Q: What does PET-OMAD-S (machine-learned potential) give for TaNb5C6 (P-6m2, #187)?
A: The formation energy per atom is -0.25 eV/atom.

Q: What does r2SCAN+rVV10 give for LiTaO3 (Cmcm)?
A: The formation energy per atom is -2.75 eV/atom.
In the lab, LiTaO3 (rhombohedral, R3c) shows a formation enthalpy of -1416 kJ/mol, or -2.935 eV/atom (powder, 298 K, oxide melt solution calorimetry with thermochemical cycle).

Q: What does r2SCAN give for Au3In2Sn (C2/m, #12) (remark: doubtful: it includes the strain energy of another functional's geometry)?
A: The formation energy per atom is -0.09 eV/atom.

Q: What does r2SCAN+D3(BJ) give for Al2B2N3P (P-6m2)?
A: The formation energy per atom is -0.48 eV/atom.

Q: What does PBE give for Ge3SSe2 (P-3m1, #164)?
A: The formation energy per atom is -0.22 eV/atom.

Task: estimate the PBE result for Nb4CN3 (Pmm2, #25).
Answer: formation energy per atom -1.02 eV/atom

Q: What does PET-OMat-S (machine-learned potential) give for Co3Ru (P-6m2)?
A: The formation energy per atom is 0.11 eV/atom.

Q: What does RPBE give for Sn3Ge (P3m1, #156)?
A: The formation energy per atom is 0.05 eV/atom.

Task: estimate the MACE-MPA-0 (machine-learned potential) result for CaMgCuO3 (Imm2, #44).
Answer: formation energy per atom -2.05 eV/atom

Task: estimate the PBE+D3 result for Sn6C5 (C2/m, #12).
Answer: formation energy per atom 1.39 eV/atom

Task: estimate the rev-vdW-DF2 result for NbCr2Si6 (C222) (remark: doubtful: it includes the strain energy of another functional's geometry).
Answer: formation energy per atom -0.33 eV/atom

Task: estimate the LDA result for GeGa2Te4 (I-4m2).
Answer: formation energy per atom -0.06 eV/atom

Task: estimate the SevenNet-l3i5 (machine-learned potential) result for FeSi (P6/mmm, #191).
Answer: formation energy per atom -0.43 eV/atom
When FeSi (P213) is measured, the formation enthalpy is -78.6 kJ/mol (298 K, calorimetry by Jounel et al.).

Q: What does PET-OMat-S (machine-learned potential) give for In2Co3Ni3C2 (P-4m2, #115)?
A: The formation energy per atom is -0.03 eV/atom.

Task: estimate the PBE result for KYPt2As2 (Pmm2, #25).
Answer: formation energy per atom -0.74 eV/atom

Task: estimate the rev-vdW-DF2 result for NiBrCl (Cc, #9).
Answer: formation energy per atom -0.56 eV/atom

Task: estimate the PBEsol result for KSn2Br5 (I4/mcm) (remark: doubtful: it includes the strain energy of another functional's geometry).
Answer: formation energy per atom -1.17 eV/atom

Q: What does PBE+D3(BJ) give for beta-Sn3N4?
A: The formation energy per atom is 0.38 eV/atom.

Q: What does PBE+D3(BJ) give for In2GaAlAs4 (P3m1) (remark: doubtful: it includes the strain energy of another functional's geometry)?
A: The formation energy per atom is -0.22 eV/atom.

Q: What does PBEsol give for Au2HgInSn (P-6m2)?
A: The formation energy per atom is -0.15 eV/atom.

Task: estimate the PBEsol+D3 result for TlAlPAs (Pmm2).
Answer: formation energy per atom -0.15 eV/atom

Task: estimate the SevenNet-l3i5+D3(BJ) (machine-learned potential) result for InGaAs2 (P3m1, #156).
Answer: formation energy per atom -0.21 eV/atom

Task: estimate the PET-OMat-S (machine-learned potential) result for Pt2NCl (P-4m2, #115).
Answer: formation energy per atom 0.30 eV/atom

Task: estimate the LAK result for Hf2W3N5 (R-3m, #166) (remark: doubtful: it includes the strain energy of another functional's geometry).
Answer: formation energy per atom -0.49 eV/atom

Q: What does PBE+D3(BJ) give for 2H-SiC (P63mc, #186) (starting prototype: wurtzite) (remark: doubtful: it includes the strain energy of another functional's geometry)?
A: The formation energy per atom is -0.29 eV/atom.
Experimentally, SiC (3C, F-43m) has a formation enthalpy of -62.7 kJ/mol (298 K).

Q: What does r2SCAN give for Sc2LuAlO6 (R3, #146) (remark: doubtful: it includes the strain energy of another functional's geometry)?
A: The formation energy per atom is -3.66 eV/atom.

Task: estimate the PBEsol result for YAuAl (F-43m, #216).
Answer: formation energy per atom -0.63 eV/atom

Task: estimate the rev-vdW-DF2 result for W2SSe3 (Pmm2, #25).
Answer: formation energy per atom -0.65 eV/atom

Task: estimate the PBEsol result for ThOs2Ge2 (I4/mmm).
Answer: formation energy per atom -0.45 eV/atom

Task: estimate the LDA result for NaS (P63/mmc).
Answer: formation energy per atom -0.29 eV/atom
In experiments on Na2S2 (P-62m), the formation enthalpy is -94.9 kcal/mol (298 K).

Task: estimate the PBEsol result for Ba3GeS4 (Pm-3m, #221).
Answer: formation energy per atom -1.52 eV/atom

Q: What does PBE give for Hf3Ta2NbC6 (C2/m)?
A: The formation energy per atom is -0.86 eV/atom.